[DFT (LDA)] cubic In3Ni (#221): volume = 18.8 Å³/atom
[SevenNet-0 (machine-learned potential)] wurtzite MgSe: volume = 27.0 Å³/atom
[MACE-MPA-0 (machine-learned potential)] Mo7Co (Cmmm): volume = 15.2 Å³/atom
[MACE-MPA-0 (machine-learned potential)] Mg2Cd2SiGeO8 (Imm2): volume = 11.4 Å³/atom
[DFT (PBEsol)] monoclinic Re2NbMo (#12): volume = 15.4 Å³/atom
[GFN1-xTB (tight binding)] orthorhombic Sn3Ge3Si4 (#44), +0.75% uniaxial strain along [010]: volume = 25.6 Å³/atom
[DFT (PBEsol)] monoclinic Co2GeSi (#4), +2.4% uniaxial strain along [001]: volume = 11.3 Å³/atom
[EAM (force field)] trigonal PdCoFe (#156), +2% uniaxial strain along [0001]: volume = 12.8 Å³/atom
[DFT (PBE)] ScGaO3 (R32), -2.4% biaxial strain in the (0001) plane: volume = 10.7 Å³/atom
[DFT (r2SCAN)] hexagonal Sn2SbBr (#187): volume = 32.1 Å³/atom
[DFT (PBE)] rhombohedral Ga3Al2As4Bi (#160): volume = 25.4 Å³/atom
[DFT (PBE)] hexagonal CrSi2: volume = 11.9 Å³/atom [experiment: volume = 12.02 Å³/atom (diffraction)]
[PET-OMat-S (machine-learned potential)] tetragonal WMgSr2O6, +1.6% uniaxial strain along [001]: volume = 13.0 Å³/atom
[DFT (PBEsol)] tetragonal TiS2 (#122), at 1 GPa: volume = 22.9 Å³/atom [experiment: TiS2 (C2/m) at ambient pressure: volume = 39.12 Å³/atom (diffraction)]
[DFT (PBEsol)] tetragonal ZrHf3O8 (#121): volume = 10.9 Å³/atom
[PET-OMat-S (machine-learned potential)] orthorhombic TiZr2Hf2N5 (#71), -2% biaxial strain in the (010) plane: volume = 11.2 Å³/atom
[PET-OMAD-S (machine-learned potential)] tetragonal Ge3SnS2Te2 (#123), at 1 GPa: volume = 23.7 Å³/atom
[MACE-MPA-0+D3(BJ) (machine-learned potential)] tetragonal Zr2GeSiO8 (#82), +1.2% uniaxial strain along [110]: volume = 10.4 Å³/atom
[DFT (PBE)] orthorhombic NiZrHfGe4 (#63): volume = 17.1 Å³/atom
[PET-MAD-S 1.6+D3(BJ) (machine-learned potential)] trigonal Mo2Se3Te (#156), -0.8% biaxial strain in the (0001) plane: volume = 21.6 Å³/atom
[SevenNet-l3i5 (machine-learned potential)] hexagonal WN (#194): volume = 10.1 Å³/atom [experiment: WN (P-6m2): volume = 10.23 Å³/atom (diffraction)]
[GFN1-xTB (tight binding)] trigonal GaInN2 (#156), +1.5% biaxial strain in the (0001) plane: volume = 15.3 Å³/atom
[DFT (PBEsol)] hexagonal NbTaN2 (#187): volume = 10.4 Å³/atom
[DFT (r2SCAN)] MnFeAs (P-62m): volume = 13.1 Å³/atom [experiment: volume = 13.38 Å³/atom (diffraction)]
[DFT (LDA)] layered Li2MnO3 (C2/m), -1.6% uniaxial strain along [010]: volume = 7.7 Å³/atom [experiment: unstrained Li2MnO3 (C2/m): volume = 8.24 Å³/atom (diffraction)]
[PET-OMAD-S (machine-learned potential)] rhombohedral Al2YLaO6 (#155), -1.2% biaxial strain in the (0001) plane: volume = 10.4 Å³/atom
[DFT (PBE)] trigonal C5Si3 (#156), at 2 GPa: volume = 9.1 Å³/atom
[rSCAN] rhombohedral CdSiN2 (#160), at 16 GPa: volume = 11.2 Å³/atom
[PET-OMAD-S (machine-learned potential)] rhombohedral Cd5Se2Te3 (#160): volume = 31.7 Å³/atom
[DFT (r2SCAN)] TaNb2Ru9 (Cmmm), -0.8% biaxial strain in the (100) plane: volume = 14.4 Å³/atom
[PET-OMat-S (machine-learned potential)] rhombohedral Zn5CdMg2Se8 (#160): volume = 25.2 Å³/atom
[DFT (r2SCAN)] A15 AlMo3 (#223), -1.2% biaxial strain in the (001) plane: volume = 14.9 Å³/atom